First-principles data

Within HSE12s, AlZn₂AuLa [Imm2] is found to have a calculated bandgap of 0.0 eV. Within hybrid DFT (HSE06), rhombohedral GaLaO₃ [R3̄c] is found to have a calculated bandgap of 5.5 eV. Experiment gives GaLaO3 (Pnma) a band gap of 4.4 eV. Within hybrid DFT (HSE06), InSc₃S [Pm3̄m] is found to have a calculated bandgap of 0.0 eV. Within DFT (PBEsol), Hf4Pt4Zn3Hg [P-1] is found to have a calculated bandgap of 0.0 eV. TiBaAs₂O₈ [C2/m] was studied in hybrid DFT (HSE06), where its calculated bandgap equals 4.4 eV. Hf₂La₂O₇ [C2/m] was studied in RS-DDH, where its calculated bandgap equals 6.5 eV. Measurements on Hf2La2O7 (amorphous) find an optical gap of 5.45 eV (film, indirect, annealed at 900 C, transmittance Tauc plot). scheelite NbLuO₄ ((001) biaxial strain, ε_∥ = +1%, ε_⊥ = 0) was studied in hybrid DFT (HSE06), where its calculated bandgap equals 5.3 eV. Within hybrid DFT (HSE06), LiO [P4₂/mnm] (-2% (001) biaxial strain) is found to have a calculated bandgap of 5.5 eV. Experimentally, unstrained LiO (P63/mmc) has an optical gap of 3.0 eV (powder, 295 K, UV/Vis diffuse reflectance).